First-principles data

Mg₆ZrS₈ (Cmmm, #65) by HSE06 => HSE06 maximum zone-center phonon frequency without the non-analytical term correction 364 1/cm, HSE06 IIR of the most intense line 2606 km/mol per formula unit, summed intensity of all IR-active modes per unit volume with the HSE06 hybrid functional 34.12 km/mol per Å³, HSE06 intensity of the strongest IR band as a share of the total IR intensity 27 %, wavenumber of the most intense infrared band calculated with HSE06 240 1/cm
KF (P63/mmc) by HSE06 => HSE06 maximum zone-center phonon frequency without the non-analytical term correction 282 1/cm, HSE06 IIR of the most intense line 189 km/mol per formula unit, summed intensity of all IR-active modes per unit volume with the HSE06 hybrid functional 7.57 km/mol per Å³, HSE06 intensity of the strongest IR band as a share of the total IR intensity 65 %, wavenumber of the most intense infrared band calculated with HSE06 175 1/cm [observed: KF (Fm-3m): highest zone-centre phonon = 185.8 cm⁻¹]
Mg₃NiO₄ (I4/mmm, #139) by HSE06 => HSE06 maximum zone-center phonon frequency without the non-analytical term correction 654 1/cm, HSE06 IIR of the most intense line 1557 km/mol per formula unit, summed intensity of all IR-active modes per unit volume with the HSE06 hybrid functional 63.97 km/mol per Å³, HSE06 intensity of the strongest IR band as a share of the total IR intensity 33 %, wavenumber of the most intense infrared band calculated with HSE06 408 1/cm
mercury dibromide (I4/mmm, #139) by HSE06+D3 (remark: relaxed again to a volume 12% smaller than its try's) => HSE06 maximum zone-center phonon frequency without the non-analytical term correction 273 1/cm, HSE06 intensity of the strongest IR band as a share of the total IR intensity 83 %, HSE06 IIR of the most intense line 84 km/mol per formula unit, summed intensity of all IR-active modes per unit volume with the HSE06 hybrid functional 0.87 km/mol per Å³, wavenumber of the most intense infrared band calculated with HSE06 273 1/cm